First-principles data

Task: estimate the HSE06 hybrid DFT result for Co3Pt2Ni [P3m1] (on the lattice of Ru3Pt2Ni).
Answer: net magnetization 1.33 μB/atom

Task: estimate the AM05 result for HfWO5 [C2/m] (+1% axial strain in the [001] direction).
Answer: volume per atom 14.1 Å³ per atom

Q: What does r2SCAN meta-GGA give for Ru4Nb3C6 [R-3m]?
A: The average DOS within approximately ±0.4 eV of the Fermi level is 0.440 states/eV per atom.

Q: What does r2SCAN meta-GGA give for Li2MnZrSe4 [P2/m] (spins alternating (010) planes)?
A: The mass per unit volume is 4.836 g/cc and the average distance from each atom to its closest neighbor is 2.703 Å.

Task: estimate the HSE06+D3(BJ) result for Se2Cl [C2/m].
Answer: theoretical band gap 1.38 eV

Q: What does SCAN+rVV10 give for Ba2AgAuIn [Pmmm]?
A: The average DOS within approximately ±0.4 eV of the Fermi level is 0.592 states/eV per atom.

Q: What does SCAN+rVV10 give for SrZnSSe [R3m]?
A: The effective mass of electrons is 0.18 m0.

Q: What does rev-vdW-DF2 give for 6R-tantalum(IV) sulfide?
A: The volume per atom is 19.0 Å³ per atom.
Measurements on TaS2 (Fmm2) find a volume of 35.06 Å³/atom (diffraction).